First-principles data

We ran BLYP on PbSn4Te5 [I4/mmm] (remark: doubtful: it includes the strain energy of another functional's geometry) and found that its formation energy is -0.3 eV/atom.
When orthorhombic Al$_8$MoTi$_3$ [Amm2] (+1.5% [100] uniaxial strain) is calculated with r2SCAN meta-GGA, the largest Ti–ligand distance in the first coordination shell is 3.042 Å and the mean strain normal to the load axis is -0.407 %.
We ran PBE+D3 on GaS [P-6m2] and found that its m$_e$* is 0.18 m₀.
We ran DFT (PBE) on rhombohedral Ge$_7$Si$_3$ [R3m] ([0001] axis strained by +4.5%, remaining dimensions unchanged) and found that its total energy per atom referenced to zero strain is 19.96 meV per atom and its tension-positive uniaxial stress is 5.827 GPa.
We ran DFT (PBEsol) on monoclinic Al$_3$N$_6$Sc$_2$Y [C2] and found that its m$_e$* is 0.34 m₀.
We ran DFT (PBEsol) on tetragonal HfS$_4$Zr [P$\bar{4}$m2] and found that its formation energy is -1.4 eV/atom.
When monoclinic GeN$_2$OSi [Cm] (ε$_{biax}$ = -2.4% in the (001) plane) is calculated with DFT (PBEsol), the total energy per atom referenced to zero strain is 13.00 meV per atom and the average in-plane stress (σ$_{xx}$ + σ$_{yy}$)/2 (tensile > 0) is -6.822 GPa.
We ran DFT-LDA on Sc2BiAlO6 [P-6m2] (at 16 GPa) and found that its m$_e$* is 0.79 m₀.
When trigonal GeReSe$_4$ [P3m1] (0.5 GPa) is calculated with rev-vdW-DF2, the atomic volume is 21 Å³ per atom.
We ran DFT (PBE) on orthorhombic GeO$_6$Si$_2$ [C222] and found that its atomic volume is 15 Å³ per atom.
When rhombohedral Au$_4$BaP$_2$ [R$\bar{3}$m] is calculated with DFT (PBE), the DOS near E$_F$ (about ±0.2 eV) is 0.228 states/eV per atom.
We ran PBE+D3(BJ) on 2H-SnS2 [P-3m1] and found that its atomic volume is 23 Å³ per atom.
When CuPt-type AsGa$_2$Sb is calculated with DFT (PBE), the a-axis lattice constant is 4.238 Å, the cell parameter along the c axis is 20.77 Å, the theoretical density is 5.183 g/cm3 and the mean nearest-neighbour distance is 2.544 Å.
When C40 TaSi2 [P6222] is calculated with DFT-LDA, the DOS near E$_F$ (about ±0.2 eV) is 0.364 states/eV per atom.
We ran DFT (PBE) on rhombohedral GeSSn$_4$Te$_4$ [R3m] ((11$\bar{2}$0) in-plane biaxial strain of +3%, no out-of-plane cell relaxation) and found that its m$_e$* is 0.40 m₀.
We ran DFT (PBE) on Ge3Si7 [Cm] (+2% biaxial strain in the (100) plane, other dimensions held) (remark: doubtful) and found that its total energy per atom referenced to zero strain is 10.29 meV per atom.
We ran PET-MAD-S 1.6+D3(BJ) (machine-learned potential) on orthorhombic MoS$_8$W$_3$ [Imm2] and found that its atomic volume is 18 Å³ per atom.
When cubic triiron silicide [Pm$\bar{3}$m] (lattice fixed to that of Fe$_3$Ge) is calculated with DFT-LDA, the net magnetic moment μ is 1.4 Bohr magnetons per atom. As measured, unstrained Fe3Si (D0_3 (AlFe3 type), Fm-3m) has a saturation moment per atom of 1.21 μB (6.5 K).
We ran PET-MAD-S 1.6 (machine-learned potential) on D022 tantalum trialuminide [I4/mmm] and found that its lowest ω$_{opt}$(Γ) (< 0 if imaginary) is 179.1 cm-1.
When rhombohedral FePt [R$\bar{3}$m] is calculated with WC (remark: not the ground state), the DOS near E$_F$ (about ±0.4 eV) is 1.222 states/eV per atom and the highest spin moment of any atom is 2.470 μB. In experiments on FePt (P4/mmm), the ordered moment is 2.8 μB (for Fe, by neutron diffraction, on a bulk sample).
We ran r2SCAN+D3(BJ) on AsGaSe2Te [R3m] and found that its theoretical density is 5.893 g/cm3, its mean nearest-neighbour distance is 2.671 Å, its a-axis lattice constant is 3.860 Å, its cell parameter along the c axis is 28.19 Å and its average distance from the As site to its 6 nearest neighbors is 2.725 Å.
When cubic CGe$_3$Si$_4$ [P$\bar{4}$3m] (ε$_{biax}$ = +1.5% in the (001) plane) is calculated with PET-MAD-S 1.6 (machine-learned potential), the total energy per atom referenced to zero strain is 4.296 meV per atom and the average in-plane stress (σ$_{xx}$ + σ$_{yy}$)/2 (tensile > 0) is 2.490 GPa.
We ran DFT (PBE) on a sheet of In2GaSb3S9 (remark: doubtful) and found that its valence band maximum below the vacuum level is 6.0 eV.
We ran MACE-MPA-0+D3(BJ) (machine-learned potential) on orthorhombic titanium orthosilicate [Cmmm] and found that its lowest ω$_{opt}$(Γ) (< 0 if imaginary) is 179.7 cm-1.
We ran optB88-vdW on trigonal SSeZr [P3m1] and found that its elastic modulus C$_{33}$ is 40.70 GPa, its elastic modulus C$_{44}$ is 10.96 GPa and its Poisson's ratio (Voigt–Reuss–Hill average) is 0.231.
We ran DFT (PBE) on trigonal GeO$_8$Si$_3$ [P312] (ordered P312 structure with 50% unlike-atom pairs) (remark: doubtful: it includes the strain energy of another functional's geometry) and found that its formation energy is -2.3 eV/atom.
We ran DFT (PBEsol) on tetragonal InNaO [P4/mmm] (ε$_{biax}$ = +1.2% in the (001) plane) and found that its a-axis lattice constant is 3.387 Å, its cell parameter along the c axis is 4.421 Å, its theoretical density is 5.034 g/cm3, its mean nearest-neighbour distance is 2.272 Å, its distance from oxygen to the closest atom in its first coordination shell is 2.211 Å and its largest O–ligand distance in the first coordination shell is 2.395 Å.
When PbSi3C2Ge2 [P3m1] is calculated with DFT (PBE), the DOS near E$_F$ (about ±0.2 eV) is 0.190 states/eV per atom.
We ran DFT (PBEsol) on triclinic Al$_2$GaInSb$_4$ [P1] (ordered Cm structure with 54% unlike-atom pairs) and found that its a-axis lattice constant is 4.410 Å, its cell length b is 7.641 Å, its cell parameter along the c axis is 7.647 Å, its theoretical density is 4.957 g/cm3 and its mean nearest-neighbour distance is 2.674 Å.
We ran RPBE on orthorhombic NbSi$_4$Ti [F222] (2.5 GPa) and found that its calculated E$_{gap}$ is 0.0 eV.
We ran PBE+D3(BJ) on NaSbBr2Cl2 [Pm] (+3% biaxial strain in the (100) plane) and found that its total energy per atom referenced to zero strain is 4.733 meV per atom and its average in-plane stress (σ$_{xx}$ + σ$_{yy}$)/2 (tensile > 0) is 0.854 GPa.
When hexagonal ClNZr$_2$ [P$\bar{6}$m2] is calculated with DFT (PBE), the atomic volume is 15 Å³ per atom.